Computed values

| Compound | Symmetry | Case | observed | Method | Remark | Result |
|---|---|---|---|---|---|---|
| alpha-PbO | P4/nmm | Ir dopant on a Pb site (Ir_Pb), on 1 of 16 sublattice sites | - | rVV10 | doubtful: differences from other cells or methods may come from unequal k-meshes, smearings or other settings | maximum local spin moment 0.614 Bohr magnetons |
| wolframite-type GaTaO₄ | - | Se dopant on a Ga site (Se_Ga), on 1 of 4 sublattice sites | - | B3PW91 | doubtful: differences from other cells or methods may come from unequal k-meshes, smearings or other settings | maximum local spin moment 0.495 Bohr magnetons |
| Ca2MnI6 | P-31m | - | - | BLYP+SOC | - | maximum local spin moment 4.315 Bohr magnetons; largest magnitude of the atomic orbital moment μL 0.030 Bohr magnetons |
| calcium manganese fluoride CaMnF₆ | R-3 | - | - | vdW-DF-cx | - | maximum local spin moment 2.598 Bohr magnetons |
| barium lanthanum ruthenium oxide Ba₂LaRuO₆ | Fm-3m | - | Ba2LaRuO6 (P-1): ordered moment 1.96 μB (powder, for Ru, neutron diffraction) | DFT (r2SCAN) | not the ground state | maximum local spin moment 1.816 Bohr magnetons |
| zinc titanium niobium oxide ZnTiNb₂O₈ | P2 | neutral Ti-on-Nb antisite defect (Ti_Nb) (4-fold site), 24-atom simulation cell | - | r2SCAN+D3(BJ)-ATM | doubtful: the cell's symmetry or starting geometry may have kept it from a lower structure | maximum local spin moment 0.228 Bohr magnetons |
| rubidium gadolinium copper sulfide RbGd₂CuS₄ | Cmcm | - | - | DFT (r2SCAN) | - | maximum local spin moment 6.988 Bohr magnetons |
| KNaEuNbO₅ | P4/nmm | - | - | DFT (r2SCAN) | - | maximum local spin moment 6.087 Bohr magnetons |
| zinc molybdenum fluoride ZnMoF₆ | R-3 | - | - | r2SCAN+rVV10 | - | maximum local spin moment 1.281 Bohr magnetons |
| CrBr2 | P42/mnm | (001) surface, 9.4 Å film | - | vdW-DF-cx | - | maximum local spin moment 4.057 Bohr magnetons |
| pseudolyonsite (Cu₃V₂O₈) | - | - | - | BLYP | not the ground state; doubtful: the moment doesn't fit the electron count, so bands are partly filled on this k-mesh | maximum local spin moment 0.499 Bohr magnetons |
| barium chromium oxide Ba₅Cr₅O₁₄ | P-3m1 | - | ordered moment 0.9 μB (5-layer polytype, for Cr, 5 K, neutron powder diffraction) | DFT (r2SCAN) | not the ground state | maximum local spin moment 2.387 Bohr magnetons |
| Fr2NaTlF6 | Fm-3m | neutral Tl vacancy, 40-atom cell | - | r2SCAN+D4 | doubtful: the cell's symmetry or starting geometry may have kept it from a lower structure | maximum local spin moment 0.356 Bohr magnetons |
| Si₂N₂O | Cmc2₁ | Nb dopant on a Si site (Nb_Si), on 1 of 16 sublattice sites | - | WC | doubtful: differences from other cells or methods may come from unequal k-meshes, smearings or other settings | maximum local spin moment 0.673 Bohr magnetons |
| gadolinium scandium oxide GdScO₃ | Pnma | - | - | HLE17 | - | maximum local spin moment 6.650 Bohr magnetons |
| sodium lanthanum iron oxide NaLa₂FeO₆ | R-3 | - | - | DFT (r2SCAN) | - | maximum local spin moment 2.492 Bohr magnetons |
| NpCl3 | P63/m | (0001) surface, 4.2 Å film | - | hybrid DFT (HSE06) | - | maximum local spin moment 3.928 Bohr magnetons |
| MnS₂O₆F₂ | P-3 | neutral F-site vacancy (V_F), 33-atom simulation cell | - | rVV10 | doubtful: the result may have an error that comes from the set-up or the analysis | maximum local spin moment 4.023 Bohr magnetons |
| barium ruthenium oxide BaRu₂O₈ | C2/m | - | - | hybrid DFT (HSE06) | - | maximum local spin moment 0.442 Bohr magnetons |
| CmSe₂ | P4/nmm | As dopant on a Se site (As_Se) (8-fold site), on 1 of 16 sublattice sites | - | hybrid DFT (HSE06) | - | maximum local spin moment 6.823 Bohr magnetons |
| MnFeSnF6 | C2 | - | - | DFT-LDA | - | maximum local spin moment 4.565 Bohr magnetons |
| V2Sn3S10 | C2/m | sheet, 2 layers | - | HSE06+D3(BJ) | doubtful: the cells may be in different spin or electronic states, so their differences needn't come from the stated change | maximum local spin moment 1.165 Bohr magnetons |
| rubidium chromium fluoride RbCrF₆ | R-3 | (11-20) slab, 7.5 Å thick layer | - | rMS-RPBEl | - | maximum local spin moment 0.965 Bohr magnetons |
| fergusonite TbTaO₄ (010) surface | - | 5.5 Å thick layer | - | hybrid DFT (HSE06) | - | maximum local spin moment 5.877 Bohr magnetons |